First-principles data

## Co3NiTi2 [Amm2]
DFT-PBE results
remark: doubtful: it includes the strain energy of another functional's geometry
formation energy: -0.3 eV per atom

## CeIr5 [P6/mmm], at 5 GPa
DFT-r2SCAN results
density of states within about 0.2 eV of the Fermi level: 1.099 states/eV per atom

## In2FeF4 [I4/mmm]
r2SCAN+rVV10 results
volume: 16 Å³ per atom

## B8N7P [Cm], +0.8% axial strain in the [100] direction
GFN1-xTB (tight binding) results
energy relative to the unstrained cell: 0.999 meV/atom
uniaxial stress, positive in tension: 5.978 GPa

## Mn3Fe3Sn2 [P-6m2], +3% biaxial strain in the (0001) plane, other dimensions held
DFT-r2SCAN results
remark: doubtful: the cell may not be fully relaxed
density of states within about 0.2 eV of the Fermi level: 0.712 states/eV per atom
spin polarisation near the Fermi level: -39.44 %
largest spin moment on one atom: 3.517 μB

## ordered Sn0.125Si0.875C [Cm], -4.5% axial strain in the [001] direction
DFT-PBE results
hole mass (harmonic mean over directions): 1.047 m_e
energy relative to the unstrained cell: 29.84 meV/atom
uniaxial stress, positive in tension: -18.97 GPa

## GeSi2N4 [Pm]
DFT-PBE results
volume: 11 Å³ per atom

## Cu2FeSnS4 [Fmm2], +4.5% biaxial strain in the (100) plane, other dimensions held
PET-OMat-S (machine-learned potential) results
energy relative to the unstrained cell: 35.11 meV/atom
mean in-plane stress, positive in tension: 5.655 GPa

## NaBiS2 [R-3m], +1.6% biaxial strain in the (0001) plane, other dimensions held
DFT-PBEsol results
static dielectric constant: 48

## InP, +2.4% biaxial strain in (001), no Poisson relaxation
GFN1-xTB (tight binding) results
energy relative to the unstrained cell: 13.20 meV/atom
mean in-plane stress, positive in tension: 3.132 GPa

## HfOsSi [P-62m], +2.4% axial strain in the [11-20] direction
DFT-r2SCAN results
volume: 16 Å³ per atom

## rock-salt ZrN [Fm-3m]
revPBE results
volume: 12 Å³ per atom
experiment: volume 11.99 Å³/atom (diffraction)

## MgZnO2 [R-3m], -1% uniaxial strain along [0001]
AM05 results
volume: 10 Å³ per atom

## AgInSe2 [R-3m], +2.4% axial strain in the [1-100] direction
PBEsol+D3 results
density of states within about 0.2 eV of the Fermi level: 0.354 states/eV per atom
mean Fermi velocity: 4.795 10⁵ m/s

## ordered AlP0.6As0.4 [I-4m2]
GFN1-xTB (tight binding) results
elastic constant C44: 44.00 GPa
Poisson's ratio (Hill average): 0.289
Vickers hardness (empirical estimate): 5.090 GPa
longitudinal speed of sound in a polycrystal: 6.244 km/s
transverse speed of sound in a polycrystal: 3.399 km/s
elastic Debye temperature: 406.0 K

## GaSi2VO8 [I-4m2]
SevenNet-l3i5 (machine-learned potential) results
bulk modulus: 218 GPa

## Zr2GeSiO8 [I-4], -1.6% uniaxial strain along [100]
HSE06@PBE results
calculated smallest direct gap: 6.271 eV

## HfS2, 2D form, in-plane strain: +2.25%, biaxial
DFT-PBEsol results
calculated smallest direct gap: 2.004 eV

## ordered CuAl0.5Ga0.5O2 [P-3m1]
PBE0 results
calculated band gap: 3.7 eV
experiment: CuAl0.5Ga0.5O2 (alloy, R-3m): band gap 2.84 eV (optical absorption)

## HfZrN2 [P4/mmm], P4/mmm order with 22% unlike pairs
PET-OMat-S (machine-learned potential) results
transverse speed of sound in a polycrystal: 3.557 km/s
elastic Debye temperature: 516.5 K

## Nb3Mo2CN4 [Amm2]
SevenNet-0 (machine-learned potential) results
shear modulus (Hill average): 128.0 GPa
Young's modulus (Hill average): 335.8 GPa
Poisson's ratio (Hill average): 0.311
longitudinal speed of sound in a polycrystal: 7.534 km/s
transverse speed of sound in a polycrystal: 3.944 km/s
elastic Debye temperature: 593.0 K

## Fe2AsBr [P-6m2], spins ferromagnetic
DFT-PBEsol results
volume: 17 Å³ per atom

## Sn2GeSe3 [P-3m1], biaxial ε∥ = +1.5%, (10-10) plane
DFT-PBE results
energy relative to the unstrained cell: 3.445 meV/atom
mean in-plane stress, positive in tension: 1.370 GPa

## CdGeBr6 [R3]
PBE0@PBE results
calculated smallest direct gap: 3.129 eV

## kesterite Cu2ZnSnSe4 [I-4], -2.25% biaxial strain in the (001) plane, other dimensions held
DFT-r2SCAN results
mean distance to the nearest neighbour: 2.403 Å
shortest distance from Sn to its first shell of neighbours: 2.554 Å
longest distance from Sn to its first shell of neighbours: 2.554 Å

## α-Ta
DFT-PBEsol results
density of states within about 0.2 eV of the Fermi level: 1.302 states/eV per atom
mean Fermi velocity: 6.134 10⁵ m/s

## Ca3Cr2O6 [I4/mmm]
PBE+U results
volume: 13 Å³ per atom

## GeSSe [P3m1]
rev-vdW-DF2 results
elastic constant C44: 9.85 GPa

## SnO [Pmn2_1], -1% axial strain in the [001] direction
HSE06+D3(BJ) results
calculated band gap: 2.0 eV
experiment: unstrained SnO (P4/nmm): band gap 0.7 eV (indirect, optical absorption)

## PbHgTe2 [R-3m]
PET-OMAD-S (machine-learned potential) results
shear modulus (Hill average): 11.60 GPa
Young's modulus (Hill average): 32.07 GPa
elastic constant C11: 60.94 GPa
elastic constant C12: 39.15 GPa
elastic constant C13: 36.35 GPa
elastic constant C33: 62.56 GPa

## BaSrZrNbO6 [F-43m]
DFT-r2SCAN results
density of states within about 0.2 eV of the Fermi level: 0.209 states/eV per atom

## TiNbN2 [P4/mmm], -0.75% biaxial strain in the (001) plane
PET-MAD-S 1.6 (machine-learned potential) results
energy relative to the unstrained cell: 2.329 meV/atom
mean in-plane stress, positive in tension: -4.981 GPa